When BaSnF4 (P4/nmm) is calculated with PET-OMat-S+D3(BJ) (machine-learned potential), the volume is 17.5 Å³/atom.

When a nanosheet of NbSSe is calculated with r2SCAN (remark: doubtful), the work function is 5.99 eV.

We ran PBE on InSc2AlN4 (#115) and found that its volume is 13.9 Å³/atom.

When a nanosheet of ordered ZrS0.25Se1.75 (biaxial in-plane strain ε = +1.5%) is calculated with PBE, the mean distance to the nearest neighbour is 2.678 Å, the height between the outermost atoms is 3.167 Å, the shortest distance from S to its first shell of neighbours is 2.578 Å and the longest distance from S to its first shell of neighbours is 2.581 Å.

We ran LDA on CaAu2Se4 (#88) (using the SrAu2Se4 cell parameters) and found that its mean distance to the nearest neighbour is 2.550 Å and its mean distance from the Ca site to its 8 nearest neighbours is 3.075 Å.

We ran PBEsol on zinc blende InAs ((111)-plane biaxial strain: -1.2%) and found that its volume is 27.8 Å³/atom. In the lab, unstrained InAs (F-43m) shows a volume of 27.79 Å³/atom (diffraction).

When Nb2W3S5Se5 (Cm) is calculated with PET-OMAD-S (machine-learned potential) (remark: doubtful: it includes the strain energy of another functional's geometry), the energy of formation is -0.85 eV/atom.

When ordered Al2Se1.5Te1.5 (#10) ((001)-plane biaxial strain: +0.5%) is calculated with PBE+D3(BJ), the lattice constant a is 6.664 Å, the lattice constant b is 3.783 Å, the lattice constant c is 9.615 Å, the density is 4.986 g/cm³, the mean distance to the nearest neighbour is 2.578 Å and the shortest distance from Se to its first shell of neighbours is 2.452 Å.

We ran rigid-ion Morse (force field) on Ba2SnTiO6 (#123) ((001)-plane biaxial strain: -1%) and found that its volume is 13.3 Å³/atom.

When TiTaVSi6 (P2) (-1% biaxial strain in the (001) plane) is calculated with PBEsol, the density of states within about 0.2 eV of the Fermi level is 0.281 states/eV per atom, the energy relative to the unstrained cell is 4.058 meV/atom and the mean in-plane stress, positive in tension is -4.824 GPa.

When Al4PAsSb2 (#8) ((100)-plane biaxial strain: +2%) is calculated with HSE06@PBE, the calculated smallest direct gap is 0.939 eV.

We ran revPBE on ScGa2AlO6 (#146) and found that its energy of formation is -2.33 eV/atom.